Computed values

We ran DFT-r2SCAN on Ca3Ga3SbSi2O14 in P321 and found that its formation energy is -2.68 eV atom⁻¹. When InAlP2 in Cm is calculated with a search for surface states (r2SCAN) (remark: may differ on a face or cut of like energy), the calculated in-gap extent of unoccupied surface states below the bulk CBM is 0.14 eV, the calculated extent of occupied surface states into the band gap is 0.00 eV and the calculated combined extension of occupied and unoccupied surface states into the gap is 0.14 eV. When Rb2BaMo2O8 in R-3m is calculated with G0W0@r2SCAN, the calculated QP gap at the G0W0 level is 7.32 eV. As measured, it has an optical gap of 4.4 eV (UV/Vis-NIR absorption edge). We ran DFT-r2SCAN on SrRuO4 in I41/a and found that its formation energy is -1.81 eV atom⁻¹. We ran r2SCAN+rVV10 on the (310) surface of Sr4Bi3 in I-43d and found that its surface energy is 0.64 J m⁻². We ran DFT-r2SCAN on a neutral missing N atom in Lu2Hf3N6 in C2/m (nitrogen chemical potential at its upper limit) and found that its ΔE_f is 3.37 eV. We ran DFT-r2SCAN on Ag2Co2Te5Se(011) in Pmmn and found that its surface energy is 0.35 J m⁻². When Ba2BiGaO6 in Fm-3m is calculated with DFT-r2SCAN, the net magnetization is 0.00 μB per atom.